Calculated properties

AM05 run on rocksaline MgMoN2, under +4.5% shear between [11-20] and [0001] finished: strain energy per atom = 10.71 meV per atom, shear stress σs = 7.950 GPa
SOGGA run on Ba4GaSn8TlZn6 (space group No. 121) finished: calculated bandgap = 0.00 eV
HSE06+D3(BJ) run on AgBi2CuO2S2 (space group No. 115) finished: calculated bandgap = 1.46 eV
SCAN run on ZrMoS2Te2 (space group P-6m2) (remark: doubtful: it includes the strain energy of another functional's geometry) finished: enthalpy of formation = -0.73 eV/atom
r2SCAN meta-GGA run on CrMoF6 (chromium molybdenum fluoride) (space group No. 148) finished: max. atomic spin moment ms = 2.830 μ_B
MACE-MPA-0 (machine-learned potential) run on Zr2Au2C (zirconium gold carbide) (space group No. 166), lattice parameters set to Ti2Au2C values finished: Hill-averaged shear modulus GH = 57.33 GPa, Young's modulus (Voigt–Reuss–Hill average) = 161.4 GPa, second-order elastic constant C11 = 327.3 GPa, second-order elastic constant C12 = 230.0 GPa, second-order elastic constant C13 = 282.1 GPa, second-order elastic constant C33 = 514.6 GPa
DFT (PBEsol) run on ordered Mg0.375Hg0.625S (space group No. 160), under 2 GPa pressure finished: mh* (harmonic average over directions) = 0.256 m0
DFT-LDA run on cinnabar (mercury sulfide) (space group No. 154), under 1.5 GPa pressure finished: V/N = 19.8 Å³ per atom; vs experimental value: HgS (P3221) at ambient pressure: volume = 23.55 Å³/atom (diffraction)
DFT (PBEsol) run on intermetallic CoNi12Cu3 (space group No. 123) finished: enthalpy of formation = 0.02 eV/atom
DFT-LDA run on Cu9ZnGa2 (space group P4/mmm) finished: enthalpy of formation = -0.10 eV/atom
HSE06 hybrid DFT run on CuGaO3SSr2 (space group No. 129), under +5.4% shear between [001] and [110] finished: average nearest-neighbor distance ⟨dNN⟩ = 2.174 angstrom, minimum first-shell coordination distance d_min of O = 1.872 angstrom, largest O–ligand distance in the first coordination shell = 1.976 angstrom
GAM run on TiCuB (titanium copper boride) (space group No. 164) finished: enthalpy of formation = -0.46 eV/atom
DD-r²SCANH run on F6H8N2Ti (space group No. 164) finished: calculated bandgap = 10.35 eV
r2SCAN meta-GGA run on dibarium trisilicate (Ba2Si3O8) (space group No. 4) finished: min. optical phonon freq. at Γ (imag. as negative) = 51.70 cm^-1, ε∞ (isotropic average) = 2.684, direction-averaged n(0) = 1.639; vs experimental value: Ba2Si3O8 (P21/c): refractive index = 1.622 (powder, at 656 nm, middle principal value, immersion)
r2SCAN meta-GGA run on Hf2Ir3CuSi4 (space group P-4m2) finished: D_calc = 12.05 g/cm³, average nearest-neighbor distance ⟨dNN⟩ = 2.463 angstrom, a-axis length = 3.809 angstrom, lattice parameter c = 10.53 angstrom, mean bond length between the Hf site and its 16 nearest neighbours = 3.099 angstrom
DFT (PBEsol) run on BaCuSi2 (barium copper silicide) (space group No. 63) finished: density of states within about 0.2 eV of the Fermi energy = 0.463 states/eV per atom, Hill-averaged shear modulus GH = 43.57 GPa, Young's modulus (Voigt–Reuss–Hill average) = 108.5 GPa, VRH Poisson's ratio = 0.245, polycrystalline longitudinal sound velocity = 4.973 km/s, shear sound speed (polycrystalline) = 2.891 km/s
r2SCAN meta-GGA run on NaRuS3 (sodium ruthenium sulfide) (space group No. 148) finished: enthalpy of formation = -0.57 eV/atom
PBEsol+DMFT run on LaNi7O12 (lanthanum nickel oxide) (space group No. 204), under 9 GPa pressure finished: largest lasting magnetic moment of any d shell in the paramagnetic regime = 1.104 μ_B, largest instantaneous d-shell magnetic moment = 1.423 μ_B
vdW-DF2 run on TlCdCrI6 (space group P312) (remark: doubtful: it includes the strain energy of another functional's geometry) finished: enthalpy of formation = -0.85 eV/atom
r²SCAN+D3(BJ) run on ReS3Ta2Te3 (space group No. 8) finished: enthalpy of formation = -0.65 eV/atom
DFT (PBEsol) run on intermetallic MoAl2 (space group No. 181) (remark: without LO-TO splitting) finished: top zone-centre optical mode = 366 cm^-1
SevenNet-0+D3(BJ) (machine-learned potential) run on In6GaSb7 (space group R3) (remark: without LO-TO splitting) finished: top zone-centre optical mode = 178 cm^-1
DFT (PBEsol) run on Cr3C2 (space group Pnma), at 4.5 GPa finished: V/N = 8.4 Å³ per atom; vs experimental value: Cr3C2 (Pnma) at ambient pressure: volume = 8.98 Å³/atom (diffraction)
r2SCAN meta-GGA run on CdSSnTe (space group No. 119) finished: enthalpy of formation = -0.38 eV/atom